First-principles data

[HSE06] RbTlF4 in Pbcm, orthorhombic: theoretical VBM–CBM gap = 4.5 eV
[HSE06] NaCdSb in Pnma, orthorhombic: theoretical VBM–CBM gap = 0.6 eV
[HSE06] BaHg2I2 in P-3m1: theoretical VBM–CBM gap = 1.3 eV
[HSE06] NaLaCdO3 in Imm2: theoretical VBM–CBM gap = 3.4 eV
[G0W0 with spin-orbit coupling] calcium bromide chloride in Pca21, orthorhombic: theoretical VBM–CBM gap = 7.0 eV
[r2SCAN+rVV10] Li2Se in P42/mnm: theoretical VBM–CBM gap = 2.9 eV
[HSE06+D3] indium selenide chloride in R3m, rhombohedral: theoretical VBM–CBM gap = 2.5 eV
[HSE06] LiScS2 in P-3m1: theoretical VBM–CBM gap = 2.4 eV
[G0W0 with spin-orbit coupling] Li2SiO3 in Cmc21: theoretical VBM–CBM gap = 9.0 eV
[r2SCAN] LiGa in P4/mmm, tetragonal: theoretical VBM–CBM gap = 0.0 eV
[HSE06] WMo2Se6 in P-6m2, hexagonal: theoretical VBM–CBM gap = 1.5 eV
[HSE06] Na4BaAs2Se in I4/mcm, tetragonal: theoretical VBM–CBM gap = 0.0 eV
[HSE06+D3] indium(I) bromide in Fm-3m, cubic: theoretical VBM–CBM gap = 2.0 eV; vs experiment: InBr (Cmcm): band gap 2.13 eV (an indirect exciton gap, at 2 K, by wavelength-modulated absorption, on a single crystal)
[r2SCAN+rVV10] silica in Pna21, orthorhombic: theoretical VBM–CBM gap = 6.3 eV; vs experiment: SiO2 (amorphous, fused silica): band gap 9.0 eV (298 K)
[PBEsol] Rh3Pt4Cu2 in P-3m1, trigonal: theoretical VBM–CBM gap = 0.0 eV
[DD-r2SCANH with spin-orbit coupling] BaBiO2I in Cmcm: theoretical VBM–CBM gap = 4.5 eV
[PBE0] K2NbO3(OH) in Pc, monoclinic: theoretical VBM–CBM gap = 5.0 eV
[rev-vdW-DF2] LuPt2Te6 in P-3m1: theoretical VBM–CBM gap = 0.0 eV
[r2SCAN+rVV10] ThCoBi in F-43m: theoretical VBM–CBM gap = 0.7 eV
[r2SCAN+rVV10] barium iodide in P-3m1, trigonal: theoretical VBM–CBM gap = 3.9 eV
[r2SCAN+rVV10] Ba2SrO3 in I4/mmm, tetragonal: theoretical VBM–CBM gap = 2.5 eV
[HSE06] CeNF in R-3m, rhombohedral: theoretical VBM–CBM gap = 2.1 eV
[r2SCAN+rVV10] NaLiTe in Pnma: theoretical VBM–CBM gap = 3.1 eV
[r2SCAN] VMoP2 in P-6m2: theoretical VBM–CBM gap = 0.0 eV